Relaxed structures from a DFT study of interstitial Cr in PbZrO3 (Pbam)

They can include metastable forms and reference structures, such as a clean host or a free molecule. Learned potentials proposed many of the starting structures, and made any amorphous part.

A periodic cell (CrO48Pb16Zr16, charge -1, atomic moments summing to 2.4 μB), relaxed in r2SCAN:
81
Lattice="-5.9157 0 8.2202 5.9157 0 8.2202 0 11.8259 0" pbc="T T T"
O 0.142 2.89 1.768
O -0.168 8.993 1.846
Zr 1.424 4.461 2.017
Zr -1.412 7.405 2.06
O -0.003 5.921 2.225
O -0.059 11.816 2.363
Cr 2.953 0.019 4.109
O -2.142 1.325 4.108
Pb 0.877 1.734 4.109
O 1.645 4.091 4.108
Pb -1.832 4.484 4.098
Pb 1.846 7.394 4.116
O -1.672 7.785 4.108
O 1.635 10.233 4.108
Pb -1.412 10.47 4.11
O -2.957 5.919 5.718
O 2.962 5.917 5.734
O -0.057 11.819 5.856
O 0.01 5.932 5.994
Zr -1.534 1.468 6.147
O 2.963 0 6.164
Zr 4.41 1.483 6.173
Zr 1.426 4.459 6.2
Zr -1.41 7.403 6.157
Zr -4.376 10.382 6.177
Zr 1.498 10.359 6.167
O 0.138 2.892 6.447
O -2.783 3.107 6.421
O 3.144 3.112 6.433
O -3.141 8.725 6.425
O 2.762 8.722 6.423
O -0.174 8.999 6.367
O -2.938 11.812 6.417
O -1.141 1.157 8.213
O 4.775 1.157 8.226
Pb -4.671 1.458 8.189
Pb 1.244 1.456 8.245
Pb -1.724 4.351 8.2
Pb 4.192 4.351 8.237
O -4.134 4.822 8.203
O 1.783 4.821 8.235
O -1.781 7.025 8.205
O 4.136 7.023 8.23
Pb -4.189 7.487 8.205
Pb 1.727 7.487 8.231
Pb -1.258 10.403 8.183
O -4.783 10.685 8.223
O 1.132 10.684 8.213
Pb 4.658 10.401 8.255
O -2.764 3.12 10.009
O 3.142 3.115 10.025
O -3.147 8.73 10.009
O 2.784 8.732 10.003
O -0.134 8.953 10.025
O 2.972 11.818 10.02
O 0.169 2.848 10.059
Zr -1.426 7.384 10.238
O -2.956 0.006 10.275
Zr -1.504 1.482 10.264
Zr 4.384 1.467 10.289
Zr 1.408 4.442 10.281
Zr -4.417 10.36 10.27
Zr 1.541 10.381 10.26
O -0.012 5.91 10.446
O 0.058 0.023 10.572
O -2.961 5.923 10.703
O 2.954 5.924 10.719
Pb 1.363 1.391 12.328
O -1.622 1.61 12.329
O 1.666 4.054 12.328
Pb -1.853 4.447 12.321
Pb 1.835 7.365 12.337
O -1.658 7.757 12.329
Pb -0.896 10.106 12.329
O 2.05 10.438 12.328
O 0.061 0.026 14.085
O 0.001 5.92 14.208
Zr 1.411 4.44 14.375
Zr -1.423 7.381 14.419
O 0.164 2.853 14.6
O -0.139 8.956 14.636

A periodic cell (CrO48Pb16Zr16, charge -1, atomic moments summing to 3.9 μB), relaxed in r2SCAN with forces of up to 0.23 eV/Å left:
81
Lattice="-5.9157 0 8.2202 5.9157 0 8.2202 0 11.8259 0" pbc="T T T"
O 0.113 2.916 1.761
O -0.222 9.056 1.93
Zr 1.437 4.472 2.012
Zr 1.448 10.323 2.032
Zr -1.417 7.407 2.059
Zr -1.525 1.479 2.164
O 0.039 5.971 2.183
O 0.04 0.067 2.345
Pb -1.551 10.541 4.015
O -2.255 1.124 4.109
Pb 0.859 1.788 4.115
O 1.587 4.141 4.112
Pb 1.844 7.376 4.052
O -1.694 7.746 4.114
O 1.725 10.31 4.111
Pb -1.77 4.504 4.157
O 2.937 5.954 5.726
O -3.018 5.971 5.765
O -0.074 11.78 5.905
O -0.054 5.871 6.046
O 2.954 0.041 6.109
Zr -1.508 1.489 6.073
Zr -1.424 7.411 6.144
Zr 4.453 1.518 6.231
Zr 1.431 4.47 6.217
Zr 1.456 10.323 6.187
Zr -4.349 10.403 6.228
O -2.739 3.143 6.34
O 3.208 3.167 6.388
O 2.81 8.749 6.444
O -0.092 8.927 6.373
O -2.92 0.001 6.473
O 0.19 2.869 6.487
O -3.028 8.815 6.516
Pb -1.32 10.47 8.084
O -1.173 1.194 8.192
Pb -1.696 4.359 8.172
O -4.13 4.817 8.195
O 1.825 4.806 8.238
O -1.818 6.967 8.196
O 4.179 7.047 8.222
Pb -4.179 7.451 8.166
Pb 1.704 7.482 8.227
O 1.222 10.691 8.203
O 4.701 1.147 8.251
Pb 1.224 1.431 8.269
Pb -4.676 1.452 8.286
Pb 4.215 4.386 8.276
Pb 4.479 10.498 8.341
O -4.779 10.659 8.254
O -0.152 8.932 9.903
O 0.084 2.951 10.04
O -2.826 3.071 9.969
O -3.19 8.683 10.024
O 2.739 8.679 10.03
O 3.098 3.049 10.069
O 3.186 11.56 10.083
Zr -1.471 1.54 10.211
Zr -1.42 7.368 10.192
Zr 1.427 4.446 10.291
Zr 1.458 10.333 10.283
O -2.867 11.773 10.33
O 0.037 5.954 10.411
O 0.208 0.186 10.459
O -2.942 5.897 10.693
O 2.983 5.911 10.68
Cr -2.941 0.064 12.327
O -1.595 1.561 12.326
O 1.643 4.117 12.333
Pb 1.792 7.336 12.275
O -1.629 7.71 12.295
Pb 1.287 1.364 12.371
Pb -1.817 4.503 12.394
Pb -0.943 10.024 12.364
O 1.935 10.384 12.368
O 0.064 0.027 14.106
O -0.09 5.837 14.231
Zr 1.408 4.454 14.374
Zr -1.426 7.398 14.417
O -0.034 8.907 14.381
O 0.189 2.828 14.64

A periodic cell (CrO48Pb16Zr16, charge +1, atomic moments summing to 2.7 μB), relaxed in r2SCAN:
81
Lattice="-5.9157 0 8.2202 5.9157 0 8.2202 0 11.8259 0" pbc="T T T"
O 0.146 2.851 1.822
O -0.158 8.997 1.842
Zr 1.416 4.47 2.025
Zr -1.419 7.399 2.072
O -0.003 5.925 2.222
O -0.067 11.806 2.402
O -1.787 1.568 4.109
Pb 0.92 1.747 4.106
O 1.657 4.128 4.107
Pb -1.834 4.471 4.098
Pb 1.836 7.365 4.117
O -1.676 7.78 4.108
O 1.702 10.274 4.108
Pb -1.4 10.56 4.118
O -2.953 5.915 5.735
O 2.962 5.915 5.76
O -0.058 11.814 5.815
O 0.014 5.94 5.995
O 2.962 0.002 6.093
Zr -1.416 7.398 6.146
Zr -1.549 1.484 6.201
Zr 4.454 1.514 6.199
Zr 1.418 4.466 6.191
Zr 1.458 10.328 6.198
Zr -4.371 10.361 6.204
O -2.945 11.819 6.239
O 0.139 2.857 6.391
O 3.132 3.095 6.437
O -3.128 8.735 6.447
O 2.766 8.733 6.426
O -0.169 9.009 6.365
O -2.809 3.09 6.462
O -1.162 1.108 8.229
O 4.752 1.107 8.209
Pb -4.649 1.501 8.219
Pb 1.269 1.495 8.213
Pb -1.746 4.399 8.214
Pb 4.172 4.397 8.22
O -4.141 4.819 8.209
O 1.771 4.815 8.229
O -1.777 7.029 8.208
O 4.137 7.026 8.228
Pb -4.178 7.442 8.216
Pb 1.74 7.44 8.223
Pb 4.643 10.345 8.218
Pb -1.274 10.351 8.224
O -4.758 10.729 8.229
O 1.156 10.728 8.207
O -2.774 3.105 10.007
O 3.119 3.102 9.984
O -3.14 8.743 10.004
O 2.8 8.746 9.98
O 0.16 2.837 10.066
O -0.147 8.987 10.052
O 2.95 0.013 10.199
Zr -1.462 1.513 10.238
Zr 4.368 1.482 10.235
Zr -1.423 7.375 10.245
Zr -4.458 10.327 10.239
Zr 1.545 10.358 10.234
O -2.96 0.008 10.344
Zr 1.412 4.444 10.291
O -0.016 5.905 10.442
O 0.059 0.033 10.618
O -2.963 5.923 10.678
O 2.954 5.921 10.702
Cr -2.958 0.006 12.329
Pb 1.395 1.281 12.319
O -1.704 1.566 12.329
O 1.67 4.06 12.329
Pb -1.839 4.48 12.319
Pb 1.831 7.374 12.339
O -1.66 7.714 12.33
Pb -0.921 10.088 12.332
O 1.774 10.273 12.328
O 0.068 0.042 14.039
O 0.001 5.92 14.215
Zr 1.414 4.443 14.364
Zr -1.421 7.372 14.413
O 0.15 2.849 14.601
O -0.154 8.994 14.608

A periodic cell (CrO48Pb16Zr16, charge +3, atomic moments summing to 2.7 μB), relaxed in r2SCAN with forces of up to 0.11 eV/Å left:
81
Lattice="-5.9157 0 8.2202 5.9157 0 8.2202 0 11.8259 0" pbc="T T T"
O 0.191 2.86 1.898
O -0.291 9.135 1.885
Zr -1.423 7.387 2.043
Zr 1.442 4.534 2.086
O 0.172 0.164 2.244
O 0.077 6.011 2.181
O -1.397 1.761 4.136
O 1.651 4.167 4.125
Pb -1.783 4.411 4.085
Pb 1.832 7.42 4.105
O -1.589 7.786 4.102
O 1.275 10.009 4.083
Pb -1.166 10.242 4.088
Pb 1.146 1.513 4.64
O -2.911 5.882 5.793
O 2.98 5.94 5.8
O -0.042 11.823 5.832
O 2.754 0.158 5.972
Zr 4.305 1.467 6.125
O 0.001 5.914 6.08
Zr -1.427 7.372 6.138
Zr -4.396 10.237 6.133
O -3.09 0.065 6.188
Zr -1.61 1.445 6.185
Zr 1.447 4.522 6.165
Zr 1.508 10.299 6.153
O 0.282 2.744 6.305
O 3.181 3.152 6.318
O 2.79 8.751 6.334
O -3.104 8.73 6.388
O -0.199 9.034 6.364
O -2.812 3.064 6.459
Pb -4.748 1.294 7.62
O -1.122 1.159 8.206
O 4.643 1.215 8.179
Pb 4.203 4.34 8.214
Pb -1.79 4.424 8.196
O -4.111 4.832 8.224
O 1.833 4.789 8.218
O -1.779 7.044 8.211
O 4.154 7.104 8.213
Pb -4.159 7.406 8.201
Pb 1.749 7.411 8.207
Pb -1.215 10.309 8.198
Pb 4.683 10.331 8.202
O -4.758 10.537 8.197
O 1.196 10.653 8.202
Pb 1.251 1.458 8.279
O 0.138 2.896 10.05
O 3.146 3.085 10.046
O -2.969 2.87 10.06
O -3.166 8.68 10.086
O 2.705 8.655 10.092
O -0.255 9.08 10.109
Cr -4.359 1.5 10.231
Zr -1.39 7.344 10.248
Zr -4.403 10.275 10.243
Zr 1.568 10.354 10.247
O -3.017 0.069 10.315
Zr -1.403 1.463 10.263
Zr 4.377 1.468 10.281
Zr 1.459 4.454 10.267
O 0.16 6.035 10.404
O 3.064 11.735 10.357
O 0.081 0.049 10.546
O -2.832 5.816 10.603
O 3.04 5.888 10.668
Pb 1.785 7.344 12.21
Pb -1.132 10.17 12.221
Pb 1.168 1.514 12.306
O -1.279 1.778 12.316
O 1.67 4.079 12.322
O -1.614 7.758 12.307
O 1.293 10.051 12.311
Pb -1.774 4.444 12.429
O 0.079 0.118 14.214
O 0.001 5.913 14.222
Zr 1.445 4.492 14.369
Zr -1.41 7.382 14.386
O 0.192 2.837 14.528
O -0.219 9.051 14.515

A periodic cell (CrO48Pb16Zr16, charge +5, atomic moments summing to 0.9 μB), relaxed in r2SCAN with forces of up to 0.15 eV/Å left:
81
Lattice="-5.9157 0 8.2202 5.9157 0 8.2202 0 11.8259 0" pbc="T T T"
O 0.24 2.81 1.906
O -0.299 9.174 1.879
Zr -1.441 7.393 2.044
Zr 1.436 4.604 2.1
O 0.285 0.288 2.18
O 0.077 6.029 2.16
O -1.343 1.732 4.111
O 1.625 4.139 4.121
Pb 1.859 7.437 4.124
O -1.576 7.792 4.101
O 1.256 10.09 4.055
Pb -1.183 10.205 4.116
Pb -1.789 4.394 4.156
Pb 1.152 1.533 4.647
O -3 5.971 5.82
O 2.922 5.985 5.795
O -0.061 0.004 5.858
O 2.712 0.222 5.98
Zr 4.303 1.474 6.122
O -0.122 5.789 6.14
Zr -1.427 7.381 6.125
Zr -4.394 10.229 6.119
Zr 1.512 10.312 6.144
O -3.179 0.161 6.19
Zr -1.606 1.451 6.192
Zr 1.461 4.523 6.158
O 0.317 2.722 6.316
O -2.681 3.181 6.335
O 3.23 3.198 6.319
O 2.838 8.8 6.305
O -0.157 9.008 6.342
O -3.03 8.804 6.437
Pb -4.787 1.188 7.65
Pb -1.665 4.513 8.104
Pb -4.137 7.377 8.147
O -1.17 1.204 8.211
O 4.673 1.218 8.194
Pb 1.256 1.446 8.241
Pb 4.195 4.393 8.222
O -4.072 4.761 8.247
O 1.835 4.784 8.221
O -1.77 7.015 8.21
O 4.148 7.099 8.209
Pb 1.745 7.409 8.212
Pb -1.19 10.285 8.188
Pb 4.646 10.289 8.151
O -4.773 10.605 8.199
O 1.211 10.656 8.195
O -3.13 2.707 10.126
O 0.101 2.903 10.062
O 3.12 3.072 10.053
O -3.154 8.676 10.061
O 2.714 8.659 10.075
O -0.238 9.058 10.092
Cr -4.379 1.51 10.231
Zr -1.379 7.34 10.249
Zr -4.393 10.213 10.225
Zr 1.577 10.34 10.242
O -3.095 0.128 10.305
Zr -1.332 1.416 10.276
Zr 4.31 1.49 10.275
Zr 1.453 4.45 10.275
O 0.159 6.032 10.403
O 3.076 11.729 10.352
O 0.037 0 10.535
O -2.842 5.808 10.621
O 3.03 5.899 10.659
Pb 1.754 7.306 12.187
Pb -1.118 10.163 12.244
O -1.306 1.802 12.316
O 1.65 4.091 12.333
O -1.608 7.743 12.306
O 1.298 10.054 12.31
Pb 1.191 1.564 12.381
Pb -1.715 4.463 12.478
O 0.005 0.051 14.22
O -0.084 5.806 14.245
Zr 1.462 4.48 14.405
Zr -1.408 7.37 14.391
O 0.29 2.739 14.499
O -0.153 8.985 14.542

A periodic cell (CrO48Pb16Zr16, charge -4), relaxed in r2SCAN with forces of up to 0.12 eV/Å left:
81
Lattice="-5.9157 0 8.2202 5.9157 0 8.2202 0 11.8259 0" pbc="T T T"
Zr 1.4 4.439 1.97
Zr 1.465 10.468 2.034
Zr -1.469 1.507 2.115
Zr -1.437 7.431 2.08
O 0.064 5.962 2.19
O -0.078 8.948 2.214
O -0.015 2.944 2.443
O -0.012 0.002 2.475
Pb 1.721 7.546 3.822
O -1.916 1.602 4.1
O 1.783 4.176 4.118
O -1.77 7.627 4.121
O 1.862 10.104 4.114
Pb 1.338 1.707 4.18
Pb -1.415 10.279 4.171
Pb -1.746 4.39 4.333
O 0.115 0.093 5.788
O -2.955 5.894 5.796
O 0.072 2.886 5.931
O -0.192 9.071 5.913
O -0.025 5.918 6.03
Zr 1.428 4.493 6.132
Zr 1.49 10.405 6.091
Zr -1.51 1.42 6.177
O 3.079 5.75 6.208
O -2.706 11.555 6.154
O -2.749 3.187 6.298
Zr -1.46 7.373 6.255
O -3.196 8.624 6.34
O 2.802 8.722 6.441
O 3.072 11.699 6.417
O 2.905 2.849 6.505
O 4.785 1.218 8.219
O -1.286 1.456 8.214
Pb 1.557 1.824 8.247
Pb -4.538 1.883 8.232
O 1.353 4.327 8.214
Pb -1.687 4.373 8.221
Pb 4.12 4.688 8.235
O -4.112 5.057 8.217
O -1.942 6.713 8.214
O 4.508 7.194 8.215
Pb -4.345 7.477 8.218
Pb 1.66 7.696 8.221
Pb -1.159 9.799 8.215
O 1.237 10.196 8.215
O -4.567 10.353 8.22
Pb 4.333 10.662 8.218
Cr -2.923 11.805 8.226
O 2.939 2.873 9.907
O 2.812 8.729 9.991
O 3.064 11.71 10.001
O -2.747 3.18 10.133
O -3.193 8.623 10.089
O 3.073 5.756 10.2
Zr -1.463 7.374 10.175
Zr -1.508 1.417 10.254
Zr 1.425 4.5 10.31
Zr 1.487 10.404 10.344
O -2.703 11.553 10.295
O -0.023 5.923 10.398
O 0.102 2.87 10.453
O -0.184 9.067 10.52
O 0.125 0.095 10.632
O -2.953 5.891 10.637
Pb -1.759 4.398 12.118
O -1.866 1.628 12.331
Pb 1.313 1.7 12.273
O 1.765 4.178 12.316
O -1.771 7.639 12.31
O 1.856 10.124 12.324
Pb -1.412 10.257 12.277
Pb 1.718 7.548 12.619
O -0.001 0.018 13.973
O -0.028 2.966 14.041
O 0.078 5.986 14.232
O -0.092 8.963 14.217
Zr -1.475 1.515 14.331
Zr -1.443 7.426 14.358
Zr 1.461 10.47 14.405
Zr 1.401 4.449 14.465

A periodic cell (CrO48Pb16Zr16, charge +3, atomic moments summing to 2.7 μB), relaxed in r2SCAN with forces of up to 0.22 eV/Å left:
81
Lattice="-5.9157 0 8.2202 5.9157 0 8.2202 0 11.8259 0" pbc="T T T"
O -0.135 8.929 1.829
O 0.253 2.749 1.888
Zr 1.39 4.482 2.029
Zr -1.458 7.373 2.048
Zr 1.407 10.365 2.042
O -0.159 5.79 2.187
O -0.08 11.778 2.324
Pb 1.131 1.661 4.002
Pb -1.785 4.485 3.989
O -1.292 1.776 4.091
O 1.615 4.069 4.087
O -1.673 7.75 4.101
O 1.282 10.046 4.096
Pb -1.164 10.312 4.087
Pb 1.77 7.381 4.208
O -3.001 5.939 5.789
O 2.938 5.884 5.8
O -0.003 5.91 6.002
O -0.079 11.709 5.994
O 3.159 11.67 5.965
Zr -1.518 1.589 6.134
Zr -1.446 7.331 6.147
Zr 1.609 10.36 6.127
Zr 4.411 1.525 6.154
Zr 1.412 4.445 6.167
Zr -4.316 10.381 6.178
O -2.83 11.759 6.191
O 0.221 2.777 6.295
O 3.13 3.075 6.333
O 2.735 8.675 6.319
O -0.192 8.981 6.309
O -2.812 3.095 6.387
O -3.108 8.762 6.461
Pb -1.16 10.535 7.623
O 4.718 1.173 8.205
O -1.16 1.295 8.197
Pb -4.705 1.52 8.199
Pb 1.229 1.487 8.198
Pb -1.758 4.419 8.2
Pb 4.166 4.418 8.209
O 1.763 4.72 8.213
O -4.137 4.779 8.212
O -1.803 6.994 8.225
O 4.082 7.037 8.22
Pb -4.127 7.398 8.202
Pb 1.713 7.489 8.216
O 1.276 10.603 8.18
O -4.787 10.665 8.203
Pb 4.672 10.374 8.274
O 2.77 8.743 10.043
O 0.292 2.69 10.104
O -2.752 3.147 10.084
O 3.21 3.169 10.09
O -2.946 8.951 10.065
O -0.196 8.969 10.12
Zr 4.351 1.472 10.249
Zr -1.516 1.553 10.241
Cr -1.565 10.33 10.232
Zr 1.423 4.44 10.264
Zr -1.44 7.291 10.308
Zr 1.536 10.359 10.279
O -2.901 11.764 10.315
O 2.854 0.088 10.358
O -0.075 5.816 10.398
O -0.175 11.662 10.46
O -3.084 6.009 10.604
O 2.876 5.939 10.668
Pb 1.164 1.586 12.309
O -1.274 1.82 12.301
O 1.588 4.04 12.322
Pb -1.83 4.409 12.322
Pb 1.778 7.417 12.306
O -1.656 7.655 12.347
O 1.399 10.065 12.351
Pb -1.137 10.308 12.865
O 0.041 0.005 14.049
O -0.001 5.911 14.299
Zr 1.428 4.454 14.358
Zr -1.449 7.302 14.387
O -0.281 9.072 14.53
O 0.198 2.796 14.588

A periodic cell (CrO48Pb16Zr16, charge +6), relaxed in HSE06 with forces of up to 0.15 eV/Å left:
81
Lattice="-5.9157 0 8.2202 5.9157 0 8.2202 0 11.8259 0" pbc="T T T"
O 0.333 2.75 1.894
O -0.271 9.133 1.858
Zr -1.425 7.375 2.048
O 0.29 0.326 2.136
Zr 1.492 4.676 2.111
O 0.03 5.969 2.144
O -1.319 1.717 4.111
O 1.619 4.193 4.111
Pb -1.795 4.353 4.121
O -1.566 7.775 4.102
O 1.242 10.175 4.06
Pb 1.908 7.461 4.197
Pb -1.164 10.151 4.211
Pb 1.122 1.511 4.674
O 2.944 5.981 5.808
O -2.983 5.978 5.908
O -0.059 0.029 5.957
O 2.741 0.187 6.046
Zr 4.282 1.454 6.114
Zr -1.413 7.376 6.123
Zr -1.609 1.473 6.208
Zr -4.43 4.495 6.204
Zr 1.45 4.517 6.151
O -0.074 5.836 6.159
Zr 1.522 10.315 6.163
O -3.255 0.244 6.281
O 0.289 2.773 6.331
O -2.651 3.21 6.301
O 3.249 3.201 6.282
O 2.835 8.791 6.267
O -0.171 9.031 6.289
O -3.026 8.836 6.402
Pb -4.867 1.092 7.626
Pb -1.66 4.538 8.034
Pb -4.07 7.4 8.127
Pb 4.648 10.227 8.102
O -1.201 1.308 8.221
O 4.699 1.321 8.203
Pb 1.207 1.433 8.196
Pb 4.175 4.345 8.221
O 1.848 4.742 8.223
O -1.734 7.09 8.215
O 4.148 7.161 8.215
Pb 1.783 7.419 8.23
Pb -1.151 10.261 8.217
O 1.228 10.58 8.204
O -4.771 10.667 8.205
O -4.058 4.753 8.254
Cr -4.365 1.544 10.145
O -3.125 2.722 10.121
O 0.173 2.872 10.128
O 3.185 3.103 10.123
O 2.71 8.663 10.127
O -3.109 8.774 10.082
O -0.215 9.042 10.126
O -3.18 0.244 10.246
Zr -4.454 10.193 10.237
Zr 4.283 1.445 10.287
Zr -1.285 1.467 10.278
Zr 1.469 4.473 10.264
Zr -1.364 7.347 10.259
Zr 1.571 10.343 10.255
O 3.013 11.772 10.338
O 0.152 6.02 10.4
O -0.034 11.785 10.443
O -2.864 5.891 10.614
O 3.006 5.922 10.65
Pb 1.78 7.324 12.148
Pb -1.12 10.136 12.19
O -1.277 1.778 12.333
O 1.652 4.105 12.348
O -1.572 7.736 12.327
O 1.269 10.097 12.32
Pb 1.199 1.672 12.371
Pb -1.717 4.478 12.529
O -0.092 5.772 14.264
Zr 1.508 10.22 14.324
O -0.069 11.821 14.299
Zr -1.38 7.346 14.403
O 0.381 2.682 14.526
O -0.117 8.956 14.601

A periodic cell (CrO48Pb16Zr16, charge +5, net moment 1 μB), relaxed in HSE06 with forces of up to 0.11 eV/Å left:
81
Lattice="-5.9157 0 8.2202 5.9157 0 8.2202 0 11.8259 0" pbc="T T T"
O 0.241 2.811 1.919
O -0.28 9.156 1.892
Zr -1.428 7.387 2.044
Zr 1.43 4.615 2.097
O 0.054 6.004 2.144
O 0.284 0.295 2.155
O -1.348 1.709 4.112
O 1.643 4.198 4.116
Pb -1.82 4.376 4.147
Pb 1.891 7.438 4.145
O -1.575 7.773 4.101
O 1.249 10.108 4.058
Pb -1.155 10.16 4.128
Pb 1.113 1.514 4.66
O -2.984 5.96 5.843
O 2.939 5.977 5.824
O -0.05 0.019 5.894
O 2.721 0.206 5.979
Zr 4.284 1.462 6.122
O -0.099 5.818 6.135
Zr -1.419 7.378 6.125
Zr -4.388 10.236 6.123
Zr 1.521 10.312 6.145
O -3.192 0.177 6.228
Zr -1.621 1.45 6.19
Zr 1.446 4.528 6.152
O 0.309 2.745 6.298
O -2.68 3.182 6.315
O 3.226 3.189 6.29
O 2.829 8.793 6.277
O -0.167 9.015 6.324
O -3.04 8.803 6.41
Pb -4.828 1.185 7.644
Pb -1.699 4.52 8.077
Pb -4.098 7.396 8.148
O -1.181 1.266 8.209
O 4.657 1.276 8.193
Pb 1.2 1.459 8.233
Pb 4.151 4.356 8.213
O -4.071 4.745 8.242
O 1.822 4.738 8.219
O -1.756 7.053 8.207
O 4.16 7.157 8.209
Pb 1.789 7.431 8.225
Pb -1.14 10.255 8.205
Pb 4.686 10.256 8.153
O -4.77 10.57 8.203
O 1.226 10.601 8.196
O -3.144 2.692 10.147
O 0.114 2.884 10.099
O 3.13 3.084 10.083
O -3.132 8.701 10.078
O 2.729 8.677 10.095
O -0.218 9.03 10.113
Cr -4.394 1.517 10.217
Zr -4.38 10.215 10.229
O -3.105 0.134 10.293
Zr -1.344 1.399 10.276
Zr 4.296 1.488 10.277
Zr 1.438 4.449 10.268
Zr -1.373 7.327 10.251
Zr 1.592 10.349 10.252
O 3.067 11.742 10.335
O 0.139 6.009 10.396
O 0.016 11.804 10.476
O -2.853 5.821 10.592
O 3.009 5.919 10.635
Pb 1.791 7.305 12.176
Pb -1.089 10.115 12.229
O -1.285 1.766 12.322
O 1.651 4.117 12.332
O -1.601 7.714 12.309
O 1.294 10.1 12.315
Pb 1.149 1.606 12.374
Pb -1.756 4.467 12.483
O -0.002 0.054 14.276
O -0.068 5.82 14.26
Zr 1.455 4.489 14.404
Zr -1.391 7.364 14.394
O 0.306 2.741 14.495
O -0.153 8.989 14.524

A periodic cell (CrO48Pb16Zr16, charge +4, net moment 2 μB), relaxed in HSE06 with forces of up to 0.19 eV/Å left:
81
Lattice="-5.9157 0 8.2202 5.9157 0 8.2202 0 11.8259 0" pbc="T T T"
O 0.248 2.822 1.94
O -0.27 9.126 1.897
Zr -1.412 7.363 2.044
Zr 1.46 4.58 2.09
O 0.051 5.972 2.137
O 0.205 0.226 2.164
O -1.378 1.741 4.124
O 1.651 4.242 4.121
Pb -1.801 4.329 4.114
Pb 1.883 7.428 4.143
O -1.563 7.773 4.101
Pb -1.155 10.144 4.119
O 1.247 10.063 4.076
Pb 1.111 1.49 4.655
O -2.959 5.946 5.824
O 2.963 5.967 5.836
O -0.04 0.03 5.883
O 2.728 0.186 5.964
Zr 4.285 1.448 6.124
O -0.058 5.856 6.135
Zr -1.421 7.366 6.135
Zr -4.39 10.247 6.128
O -3.166 0.144 6.219
Zr -1.63 1.441 6.179
Zr 1.441 4.528 6.157
Zr 1.514 10.303 6.151
O 0.306 2.749 6.275
O -2.707 3.158 6.35
O 3.212 3.175 6.25
O 2.805 8.773 6.292
O -0.189 9.03 6.329
O -3.069 8.779 6.374
Pb -4.815 1.246 7.644
Pb -1.754 4.465 8.111
O -1.173 1.274 8.202
Pb 1.186 1.44 8.247
O 4.604 1.384 8.184
Pb 4.17 4.262 8.216
O 1.838 4.707 8.217
O -4.083 4.774 8.221
O -1.763 7.072 8.21
O 4.18 7.19 8.212
Pb -4.101 7.43 8.176
Pb 1.813 7.433 8.236
Pb 4.727 10.236 8.161
Pb -1.15 10.264 8.231
O -4.733 10.493 8.205
O 1.217 10.595 8.197
O -3.054 2.78 10.136
O 0.155 2.861 10.113
O 3.181 3.113 10.113
O -3.126 8.73 10.096
O 2.733 8.693 10.103
O -0.219 9.029 10.118
Cr -4.403 1.523 10.237
Zr -4.404 10.252 10.24
O -3.11 0.15 10.308
Zr -1.385 1.449 10.267
Zr 4.333 1.453 10.278
Zr 1.453 4.453 10.26
Zr -1.374 7.319 10.253
Zr 1.574 10.361 10.26
O 3.022 11.777 10.335
O 0.138 5.999 10.396
O -0.01 11.807 10.438
O -2.859 5.845 10.572
O 2.997 5.937 10.631
Pb 1.808 7.311 12.192
Pb -1.113 10.12 12.206
Pb 1.135 1.616 12.343
O -1.257 1.74 12.322
O 1.674 4.104 12.323
O -1.605 7.727 12.309
O 1.269 10.112 12.316
Pb -1.79 4.426 12.476
O -0.031 5.861 14.231
O 0.004 0.066 14.339
Zr 1.455 4.5 14.384
Zr -1.391 7.358 14.39
O 0.284 2.776 14.473
O -0.18 9.011 14.516

A periodic cell (CrO48Pb16Zr16, charge +3, net moment 3 μB), relaxed in HSE06 with forces of up to 0.10 eV/Å left:
81
Lattice="-5.9157 0 8.2202 5.9157 0 8.2202 0 11.8259 0" pbc="T T T"
O -0.278 9.113 1.929
O 0.199 2.884 1.955
Zr -1.409 7.359 2.046
O 0.158 0.19 2.122
Zr 1.433 4.557 2.078
O 0.048 5.985 2.148
Pb -1.788 4.321 4.034
O -1.388 1.733 4.137
O 1.656 4.251 4.118
O -1.566 7.764 4.101
Pb -1.153 10.126 4.114
O 1.225 10.071 4.085
Pb 1.867 7.398 4.152
Pb 1.098 1.53 4.666
O -2.921 5.915 5.816
O 2.99 5.948 5.824
O -0.012 0.064 5.942
O 2.766 0.123 5.971
Zr 4.281 1.413 6.108
O 0.043 5.956 6.107
Zr -1.419 7.341 6.142
Zr -4.392 10.256 6.133
O -3.149 0.112 6.227
Zr -1.628 1.42 6.183
O 3.179 3.133 6.194
Zr 1.44 4.526 6.177
Zr 1.502 10.297 6.152
O 0.261 2.801 6.257
O 2.767 8.742 6.265
O -3.107 8.751 6.342
O -0.23 9.053 6.311
O -2.773 3.092 6.409
Pb -4.788 1.341 7.611
O -1.187 1.359 8.21
O 4.561 1.563 8.177
Pb 4.216 4.107 8.209
Pb -1.824 4.299 8.197
O 1.834 4.659 8.217
O -4.106 4.761 8.216
O -1.746 7.157 8.213
O 4.189 7.295 8.208
Pb -4.089 7.477 8.206
Pb 1.823 7.468 8.225
Pb 4.755 10.186 8.168
O -4.72 10.381 8.209
O 1.22 10.526 8.2
Pb 1.158 1.412 8.298
Pb -1.164 10.203 8.251
O -2.964 2.88 10.113
O -3.126 8.73 10.117
O 2.721 8.69 10.137
O -0.235 9.046 10.133
Cr -4.372 1.521 10.228
O 0.191 2.857 10.158
O 3.198 3.127 10.16
Zr 1.464 4.471 10.243
O -3.046 0.087 10.311
Zr -1.428 1.424 10.276
Zr 4.368 1.435 10.287
Zr -1.382 7.307 10.256
Zr -4.399 10.274 10.254
Zr 1.572 10.366 10.268
O 3.006 11.798 10.302
O 0.051 0.032 10.369
O 0.154 6.014 10.395
O -2.86 5.861 10.568
O 3.006 5.933 10.636
Pb 1.817 7.334 12.2
Pb -1.131 10.089 12.231
O -1.255 1.702 12.32
Pb 1.152 1.676 12.261
O 1.693 4.104 12.318
O -1.595 7.733 12.31
O 1.253 10.137 12.317
Pb -1.842 4.384 12.434
O 0.026 5.918 14.226
O -0.01 0.062 14.42
O 0.261 2.811 14.44
Zr 1.466 4.523 14.368
Zr -1.389 7.335 14.38
O -0.224 9.039 14.477
